With PBE0@PBE, we obtain for the (100) face of GeSiN2O in #4 (19.2 Å slab) a computed VBM–CBM gap of 5.23 eV. With HSE06@PBE, we obtain for the (001) face of ordered Ge0.5Si0.5O2 in #14 (9.4 Å slab) a computed VBM–CBM gap of 4.43 eV. With PBE+D3(BJ), we obtain for a sheet of WMoS4 in Pmmn (1 layer) a computed VBM–CBM gap of 1.78 eV. Experimentally, WMoS4 (alloy, P63/mmc) has a band gap of 2.2 eV (1 layer, 300 K, scanning tunnelling spectroscopy). Calculations on the (110) face of ordered K0.5Na0.5LiTe in #51 (4.6 Å slab) with DFT-PBEsol yield a computed VBM–CBM gap of 2.14 eV. With WC, we obtain for Hg3SI in #221 a computed VBM–CBM gap of 0.00 eV. Calculations on the (001) face of Pd4Se in #114 (5.6 Å slab) with r²SCAN+rVV10 yield a computed VBM–CBM gap of 0.00 eV. In experiments on bulk Pd4Se (P-421c), the band gap is 0 eV (a metal, no gap). With DFT (LDA), we obtain for the (11-20) face of ordered GaP0.2As0.8 in #160 (4.0 Å slab) a computed VBM–CBM gap of 1.63 eV. When bulk GaP0.2As0.8 (alloy, F-43m) is measured, the band gap is 1.62 eV (300 K). With DFT (r2SCAN), we obtain for IrPdGe2 in #26 a computed VBM–CBM gap of 0.00 eV. With DFT-PBEsol, we obtain for the (11-20) face of O2-LCO (7.0 Å slab) a computed VBM–CBM gap of 0.00 eV. Calculations on a thin film exposing the (001) face of calcium chloride (CaCl2) (around 10 angstroms thick, outermost calcium swapped out for strontium) with DFT-PBEsol yield a computed VBM–CBM gap of 4.74 eV. Calculations on the (010) face of NaLaNi2O4 in #38 (9.1 Å slab) with DFT-PBE yield a computed VBM–CBM gap of 0.00 eV. With HSE06@PBE, we obtain for a nanosheet of ordered InTe0.5Se0.5 in #160 (number of layers: 3) a computed VBM–CBM gap of 1.00 eV.